Computed values

Ti3VB4 [Pm, #6] was studied in PET-MAD-S 1.6 (machine-learned potential) (remark: without LO-TO splitting), where its top optical phonon equals 733 cm⁻¹.
Within GFN1-xTB (tight binding), In2Ga3AlP6 [Cm, #8] (remark: without LO-TO splitting) is found to have a top optical phonon of 385 cm⁻¹.
Within PET-OMat-S (machine-learned potential), Pt2Ga [P-62m, #189] (remark: without LO-TO splitting) is found to have a top optical phonon of 207 cm⁻¹.
fluorite-type Al2Cu [Fm-3m] (-3% biaxial strain in the (001) plane, other dimensions held) was studied in r2SCAN (remark: without LO-TO splitting), where its top optical phonon equals 337 cm⁻¹.
A sheet of ZrSnS4 (uniaxially strained in-plane by +1%, normal to a shortest lattice vector) was studied in PBE (remark: without LO-TO splitting), where its top optical phonon equals 334 cm⁻¹.
Within RPBE, elemental silicon-XII (at a pressure of 7.5 GPa) (remark: without LO-TO splitting) is found to have a top optical phonon of 523 cm⁻¹. Experiment gives Si (diamond cubic, Fd-3m) at ambient pressure a highest zone-centre phonon of 520 cm⁻¹ (single crystal, micro-Raman).
ordered Ge0.25Si0.75 [P-4m2, #115] (+2% (100) biaxial strain) was studied in GFN1-xTB (tight binding) (remark: without LO-TO splitting), where its top optical phonon equals 421 cm⁻¹. When Ge0.25Si0.75 (diamond-type random alloy, Fd-3m) is measured, the highest zone-centre phonon is 502 cm⁻¹ (film, 300 K, Raman scattering).
Within MACE-MPA-0 (machine-learned potential), TiNbAl2 [Pmmm, #47] (remark: without LO-TO splitting) is found to have a top optical phonon of 305 cm⁻¹.
carobbiite (potassium fluoride) (-1% uniaxial deformation along [001]) was studied in r²SCAN+D3(BJ)-ATM (remark: without LO-TO splitting), where its top optical phonon equals 217 cm⁻¹. When unstrained KF (Fm-3m) is measured, the highest zone-centre phonon is 185.8 cm⁻¹.
Within MACE-MPA-0+D3(BJ) (machine-learned potential), LaTiAl2O6 [I-42m, #121] (remark: without LO-TO splitting) is found to have a top optical phonon of 787 cm⁻¹.
TaAl [P-6m2] was studied in r2SCAN (remark: without LO-TO splitting), where its top optical phonon equals 337 cm⁻¹.
Within revPBE, Au2AlSn [P-6m2, #187] (-2.25% uniaxial deformation along [0001]) (remark: without LO-TO splitting) is found to have a top optical phonon of 185 cm⁻¹.
BaNiOSe [Cmcm, #63] was studied in PET-OMat-S (machine-learned potential) (remark: without LO-TO splitting), where its top optical phonon equals 571 cm⁻¹.
Within rVV10, MoSnS4 [P2/m, #10] (remark: without LO-TO splitting) is found to have a top optical phonon of 328 cm⁻¹.
Sr3AlNbO7 [I4mm, #107] was studied in MACE-MPA-0 (machine-learned potential) (remark: without LO-TO splitting), where its top optical phonon equals 723 cm⁻¹.
InAl2Sb3 [P3m1] (-0.5% uniaxial strain along [0001]) was studied in PBEsol (remark: without LO-TO splitting), where its top optical phonon equals 319 cm⁻¹.